Computed values

[PBE0@PBE] Al5GaP6 (Cm, monoclinic), +3% isotropic strain within the (100) plane: computed smallest direct gap = 2.943 eV
[GGA-PBE] SnPbK2I6 (P4/mmm, tetragonal): computed smallest direct gap = 0.818 eV
[HSE06@PBE] NaCl-type BaS, +1% isotropic strain within the (001) plane: computed smallest direct gap = 3.192 eV; vs observed: unstrained BaS (NaCl type, Fm-3m): smallest direct gap 3.94 eV (single crystal, 2 K, direct gap at X point)
[GGA-PBE] Bi2O2Te (I4/mmm, tetragonal), in the Bi2O2Se lattice (remark: doubtful: the gap is so narrow that the bands may be crossed or inverted): computed smallest direct gap = 1.373 eV
[PBE0] NaLiSbNbO6 (R3, rhombohedral): computed smallest direct gap = 5.148 eV
[HSE06@PBE] ZrBaO2Se (P4/mmm, tetragonal): computed smallest direct gap = 3.318 eV
[PBE0] CdI2-type HfS2, (0001)-plane biaxial strain: +3%, cell clamped out of plane: computed smallest direct gap = 3.327 eV
[PBE0] hexagonal BN: computed smallest direct gap = 5.601 eV; vs observed: BN (hexagonal layered, P63/mmc): smallest direct gap 6.36 eV (film, 300 K, photocurrent excitation spectroscopy)
[LAK] Ge2SiN4 (Cc, monoclinic), -4.5% isotropic strain within the (010) plane: computed smallest direct gap = 3.734 eV
[HSEsol] ScY3O6 (P3m1, trigonal), in the La3ScO6 lattice: computed smallest direct gap = 5.185 eV
[GGA-PBEsol] Zr2SnSrO6 (P4/mmm, tetragonal): computed smallest direct gap = 2.885 eV
[HSE06@PBE] GeSi5N8 (Pm, monoclinic), +1.6% [100] uniaxial strain: computed smallest direct gap = 5.564 eV
[HSE06@PBE] Pb5Cl2Br8 (P4/n, tetragonal): computed smallest direct gap = 3.405 eV
[HSE03] TiSi3C4 (P3m1): computed smallest direct gap = 1.993 eV
[HSE06@PBE] Zn3MgO4 (Cm, monoclinic): computed smallest direct gap = 3.129 eV; vs observed: Mg0.25Zn0.75O (alloy, wurtzite, P63mc): band gap 3.8 eV (film, 300 K, optical absorption)
[HSEsol] SnZrPb2O6 (P4mm, tetragonal): computed smallest direct gap = 3.783 eV